| Formula | Symmetry | Case | Theory | Remark | Result | measured |
|---|---|---|---|---|---|---|
| PtPdGeSi | P2_1/m, monoclinic | - | PET-MAD-S 1.6 (machine-learned potential) | - | frequency of the lowest Γ-point optical mode (negative values denote imaginary frequencies) 62.18 cm-1 | - |
| CoNiSi4 | C2/m | (100) surface, 12.3 Å film | DFT-PBE | - | electronic DOS in a window of about ±0.2 eV centered on the Fermi energy 0.254 states/eV per atom | - |
| β-molybdenum ditelluride | - | - | PBE+D3(BJ) | - | V/N 24 Å3/atom | MoTe2 (P63/mmc): volume 24.96 Å³/atom (diffraction) |
| ordered AlP0.5As0.5 | R3m, rhombohedral | (11-20) surface plane, 6.0 Å film | HSEsol | - | conduction band minimum below the vacuum level 5.0 eV | - |
| Ru2PtNi | Pmmm | (110) surface, 6.5 Å film | DFT (r2SCAN) | - | electronic DOS in a window of about ±0.2 eV centered on the Fermi energy 1.370 states/eV per atom | - |
| GeSiCSn | R3m, rhombohedral | (11-20) surface plane, 3.7 Å film | DFT-PBEsol | - | conduction band minimum below the vacuum level 4.1 eV | - |
| Li5AgCl6 | P-3m1, trigonal | - | DFT-PBEsol | - | lattice parameter a 3.614 Å; length of lattice vector c 17.98 Å | - |
| Ti2NbAl9 | C2/m | neutral Al vacancy (site 5 of 5), 36-atom cell | DFT-PBEsol | - | electronic DOS in a window of about ±0.4 eV centered on the Fermi energy 0.460 states/eV per atom | - |
| GeSb2STe3 | R3m, rhombohedral | - | AM05 | doubtful: the gap is so narrow that the bands may be inverted | m_e* 0.15 m_0 | - |
| CrB-type NbB | Cmcm | N substituting for B, 1 in 14 | DFT-PBEsol | - | lattice parameter a 3.243 Å; unit-cell parameter b 8.877 Å; length of lattice vector c 3.144 Å; average distance from the dopant site to its 2 nearest neighbors 2.061 Å; ΔV_atom/V_atom 0.783 % | - |
| Ge2As2Te5 | P-3m1 | In substituting for Ge, 1 in 8 | DFT (LDA) | doubtful: it includes the strain energy of another functional's geometry | substitution energy -0.3 eV | - |
| HfZrCN | P3m1, trigonal | neutral missing C atom, 36-atom cell, from the pure elements | vdW-DF-cx | doubtful: it includes the strain energy of another functional's geometry | formation energy E_f 0.9 eV | - |
| ordered In0.5Al0.5N | P3m1, trigonal | - | DFT (r2SCAN) | - | V/N 13 Å3/atom | - |
| β-cristobalite silica | I-42d, tetragonal | N on the O site, 1 in 16 | PBEsol+D3(BJ) | doubtful: it includes the strain energy of another functional's geometry | substitution energy 5.3 eV | - |
| In4Te2SeS | - | 2D sheet | DFT-PBE | - | conduction band minimum below the vacuum level 4.4 eV | - |
| zinc-blende GaSb | F-43m | - | PET-MAD-S 1.6 (machine-learned potential) | - | aggregate compressional wave velocity V_P 3.976 km/s; speed of sound (shear waves, polycrystal) 2.286 km/s; Debye characteristic temperature from elastic data 246.3 K | longitudinal speed of sound 4.3 km/s, transverse speed of sound 2.52 km/s, Debye temperature 266 K (referred to 0 K) |